La2O2Se [P-3m1], +1% uniaxial strain along [0001]
functional: PBEsol
average transverse strain: -0.277 %

MnFeCo6 [P4/mmm], biaxially strained by -1.2% in the (100) plane
functional: MEAM (force field)
V/N: 11.1 Å3/atom

Hg5SeTe4 [Cm], +1% biaxial strain in the (001) plane
functional: PET-OMat-S+D3(BJ) (machine-learned potential)
strain energy E_s: 1.007 meV/atom
⟨σ_∥⟩ (tension positive): 0.465 GPa

ordered Mg0.25Cd0.25Zn0.5Te [P-4m2]
functional: PBE+D3(BJ)
ΔH_f: -0.46 eV per atom

ordered InP0.2As0.8 [R3m]
functional: PET-OMat-S (machine-learned potential)
ΔH_f: -0.23 eV per atom

Ge2Si [Pmn21], uniaxially strained by -4.5% along [001]
functional: MACE-MPA-0 (machine-learned potential)
V/N: 21.9 Å3/atom

ordered In0.75Ga0.25N [Pm]
functional: PBEsol
V/N: 14.4 Å3/atom

ordered Sn0.5Si0.5O2 [C2221], +2.4% strain along [100], no Poisson relaxation
functional: LDA
computed minimum direct band gap: 2.780 eV

Sr3SiSe [P3m1], at 4 GPa
functional: PBEsol
electron band mass: 0.25 m_0

NbWMo2Se8 [P3m1], P = 8 GPa
functional: PBE+D3(BJ)
V/N: 18.0 Å3/atom

ordered W0.25Mo0.75 [P2/m], uniaxially strained by -2.4% along [001]
functional: r2SCAN
density of states N(E) averaged over approximately E_F ± 0.2 eV: 0.518 states/eV per atom
average Fermi velocity: 7.595 10⁵ m/s
axial stress under uniaxial loading (tensile positive): -9.100 GPa

Ga3Sc2AlPN5 [P3], biaxially strained by +3% in the (11-20) plane
functional: LDA
harmonic average of the effective mass of holes over crystal directions: 0.450 m_0

Ta2O5 [Pmmn]
functional: PBE
remark: doubtful: it includes the strain energy of another functional's geometry
ΔH_f: -2.94 eV per atom
measured: Ta2O5 (β): formation enthalpy -489 kcal/mol (powder, 298.15 K, combustion bomb calorimetry)

WS3 [P6/mmm]
functional: PW91
remark: doubtful: it includes the strain energy of another functional's geometry
ΔH_f: -0.05 eV per atom

Ga2S2Se [P-3m1]
functional: PBE+D3(BJ)
V/N: 22.5 Å3/atom

Cs2AuSbCl6 [P4/mmm], at 3 GPa
functional: r2SCAN+SOC
remark: doubtful
D(E_F): 0.094 states/eV per atom

InGaBiF [P63mc]
functional: PBE+D3(BJ)
V/N: 27.9 Å3/atom

Ni3O2 [R-3m]
functional: revTPSS
density of states N(E) averaged over approximately E_F ± 0.2 eV: 0.931 states/eV per atom

siderite (FeCO3) [R-3c], -3% uniaxial strain along [1-100]
functional: r2SCAN
net magnetic moment μ: 0.80 μB per atom

NbMoSe3Te [P3m1]
functional: LDA
density of states N(E) averaged over approximately E_F ± 0.2 eV: 0.704 states/eV per atom

Ge2ZrSnO6 [R3m], biaxially strained by -1% in the (10-10) plane
functional: PBEsol
c-axis lattice parameter: 14.45 Å
calculated density: 5.465 g/cc
average nearest-neighbor distance: 2.000 Å
minimum distance from O to its nearest neighbors: 1.995 Å
maximum first-shell bond length around oxygen: 2.197 Å
ε_⊥ (normal to the (10-10) plane): 0.903 %

ZrNi7Si8 [Cmmm]
functional: PBE
computed E_g: 0.00 eV

half-Heusler ZrNiSn [F-43m], +2% biaxial strain in the (001) plane, other dimensions held
functional: PBEsol
average nearest-neighbor distance: 2.664 Å
minimum distance from Sn to its nearest neighbors: 2.664 Å
maximum first-shell bond length around tin: 2.664 Å

Hf3SnSe8 [P-3m1]
functional: PBE+D3(BJ)
density of states N(E) averaged over approximately E_F ± 0.4 eV: 0.176 states/eV per atom

tetragonal Sr2MgMoO6
functional: PBE
V/N: 12.7 Å3/atom
measured: Sr2MgMoO6 (P-1): volume 12.29 Å³/atom (diffraction)

TaSTe, two-dimensional (2D) nanosheet, both in-plane lattice constants changed by +2%
functional: SevenNet-0 (machine-learned potential)
strain energy E_s: 3.512 meV/atom
mean normal membrane stress (tension positive): 0.772 N/m

silver subfluoride (Ag2F)
functional: r2SCAN
bulk modulus K: 96 GPa

cubic Bi2Sn2O7, P = 3 GPa
functional: PBEsol
lattice parameter along the a axis: 10.57 Å
calculated density: 8.637 g/cc
average nearest-neighbor distance: 2.124 Å
minimum distance from O to its nearest neighbors: 2.063 Å
maximum first-shell bond length around oxygen: 2.288 Å
relative change in volume ΔV/V_0: -1.701 %

ordered Mg0.75Zn0.25O [Cmmm]
functional: rigid-ion Morse (force field)
modulus of rigidity (Hill average): 103.6 GPa
VRH Young's modulus: 259.1 GPa
ΔE relative to P3m1: -128.2 meV/atom
isotropic Poisson ratio (VRH): 0.251
polycrystalline P-wave velocity: 8.353 km/s
aggregate shear-wave velocity V_S: 4.817 km/s

InAlO3 [I4/mcm]
functional: SevenNet-0+D3(BJ) (machine-learned potential)
V/N: 10.2 Å3/atom

CdS [P63mc], cell parameters taken from CdSe
functional: r2SCAN
computed minimum direct band gap: 1.304 eV
measured: unstrained CdS (P63mc): band gap 2.42 eV

Mg6ZnO7 [R-3m], biaxially strained by +0.5% in the (11-20) plane
functional: PET-OMAD-S+D3(BJ) (machine-learned potential)
V/N: 9.3 Å3/atom